Stillinger-Weber (force field) run on ordered HgS0.5Te0.5 (#156), -2% biaxial strain parallel to (0001) finished: volume = 28.4 Å³/atom
DFT (PBE) run on NbSiC2 (#156), ordered P3m1 structure with 38% unlike-atom pairs finished: D_calc = 4.859 g/cm^3, average nearest-neighbor distance ⟨d_NN⟩ = 1.968 Å, a = 3.221 Å, c-axis lattice parameter = 22.06 Å
DFT (PBEsol) run on Si11C (Pm), +1% biaxial strain in the (001) plane, other dimensions held finished: near-Fermi-level density of states (DOS, window half-width ≈ 0.4 eV) = 0.069 states/eV per atom
DFT (PBE) run on MgMnSe2 (#115), at a pressure of 0.5 GPa finished: highest Γ-point phonon frequency of the simulation cell = 283.1 cm⁻¹, largest single-site spin moment (m_max) = 4.057 μ_B
r2SCAN meta-GGA run on K2TiMoO6 (#123), at a pressure of 20 GPa finished: (V − V_0)/V_0 = -8.765 %
DFT (PBEsol) run on IrCoCu4Al6 (#10), at a pressure of 4 GPa finished: maximum distance from Cu to its first-shell neighbors = 2.422 Å, (V − V_0)/V_0 = -2.671 %
HSEsol run on Ge2PBr, sheet, both in-plane lattice constants changed by -1% finished: electron affinity = 4.12 eV
WC run on ordered Ge0.75Si0.25O2 (#71) (remark: doubtful: it includes the strain energy of another functional's geometry) finished: formation enthalpy = -1.96 eV per atom
DFT (PBEsol) run on MgZnO2 (R-3m), -2.4% uniaxial strain along [1-100], other dimensions held finished: calculated E_g (direct) = 2.978 eV; vs expt.: MgZnO2 (alloy, P63mc): band gap = 4.5 eV (film)
DFT-LDA run on germanium carbide (#166), at a pressure of 3 GPa finished: electron effective mass m* = 0.23 m_0
LDA (VWN) run on Ru4Pt2NiAl7 (#99), at a pressure of 6 GPa finished: near-Fermi-level density of states (DOS, window half-width ≈ 0.4 eV) = 0.433 states/eV per atom
r2SCAN meta-GGA run on Sb2Se2Te, sheet, uniaxial strain ε_yy = +2.25%, y in-plane and ⊥ shortest lattice vector finished: electron affinity = 4.82 eV
DFT (PBE) run on ReSTe (#160), at a pressure of 2 GPa finished: near-Fermi-level density of states (DOS, window half-width ≈ 0.2 eV) = 0.726 states/eV per atom, average Fermi velocity = 3.329 10⁵ m/s
DFT (PBEsol) run on Mg2AsI (#156) finished: formation enthalpy = -0.82 eV per atom
r2SCAN meta-GGA run on BaSrHfZrO6 (#10) finished: shortest O nearest-neighbour distance = 2.071 Å, maximum distance from O to its first-shell neighbors = 2.106 Å
DFT-LDA run on WMoO2S2 (#187), at a pressure of 4 GPa finished: near-Fermi-level density of states (DOS, window half-width ≈ 0.2 eV) = 0.125 states/eV per atom
DFT (PBEsol) run on GePSe3 (#14) finished: calculated E_g (direct) = 1.391 eV
vdW-DF-C09 run on ordered In0.5Ga1.5O3 (#8) finished: electron effective mass m* = 0.17 m_0
DFT (PBE) run on Nb2TiC3 (P-3m1) finished: D_calc = 6.851 g/cm^3, average nearest-neighbor distance ⟨d_NN⟩ = 2.211 Å, a = 3.138 Å, c-axis lattice parameter = 7.667 Å, average of the 6 shortest interatomic distances from the Nb site = 2.227 Å
DFT (PBEsol) run on gadolinium cuprate (#139) finished: net spin moment = 2.00 μB/atom
MACE-MPA-0 (machine-learned potential) run on SrMg2Sb2 (#164) finished: volume = 30.7 Å³/atom; vs expt.: volume = 29.96 Å³/atom (diffraction)
r2SCAN+rVV10 run on SrFeCO2 (#123), uniaxial [001] strain of +1.5% finished: net spin moment = 0.37 μB/atom
AM05 run on ordered Li3P0.5As0.5 (#187), +4.5% biaxial strain parallel to (10-10) finished: volume = 16.8 Å³/atom
DFT (PBE) run on Ti2Si2N4SO (#8), -1.5% biaxial strain parallel to (001) finished: strain energy E_s = 6.043 meV/atom, average in-plane normal stress (+ tensile, − compressive) = -4.636 GPa
PET-OMat-S (machine-learned potential) run on TiCoNiSi2 (#119) finished: formation enthalpy = -0.62 eV per atom
DFT-LDA run on CuScO2 (P3m1), on the lattice of CuGaO2 finished: average Fermi velocity = 1.520 10⁵ m/s
DFT (PBEsol) run on ordered HgSe0.2Te0.8 (#8), (001)-plane biaxial strain: +1%, cell clamped out of plane finished: average nearest-neighbor distance ⟨d_NN⟩ = 2.776 Å, shortest Hg nearest-neighbour distance = 2.684 Å, maximum distance from Hg to its first-shell neighbors = 2.846 Å
DFT (PBE) run on 57R-silicon carbide (#160) finished: a = 3.095 Å, c-axis lattice parameter = 144.2 Å, D_calc = 3.172 g/cm^3, average nearest-neighbor distance ⟨d_NN⟩ = 1.895 Å, closest interatomic contact involving silicon = 1.894 Å; vs expt.: a = 3.08, c = 129 Å (51R); SiC (phase not stated): density = 3.21 g/cm³ (platelets)
DFT (PBEsol) run on 1T-hafnium disulfide (#164), -1.5% biaxial strain parallel to (0001) finished: calculated E_gap = 0.64 eV; vs expt.: unstrained HfS2 (CdI2-type layered hexagonal, P-3m1): band gap = 2.01 eV (single crystal, 300 K, optical absorption)
PBEsol+U run on WMoO6 (Fm-3m), +1% biaxial strain in the (001) plane finished: strain energy E_s = 3.686 meV/atom, average in-plane normal stress (+ tensile, − compressive) = 5.407 GPa
DFT (PBEsol) run on ordered In0.5Ga0.5N (#8), uniaxial [010] strain of -0.5% (remark: doubtful: the gap is so narrow that the bands may be inverted) finished: direction-averaged hole mass m_h (harmonic mean) = 0.154 m_0
DFT (PBEsol) run on silver tantalate (#167) finished: volume = 12.0 Å³/atom; vs expt.: AgTaO3 (R3c): volume = 12.10 Å³/atom (diffraction)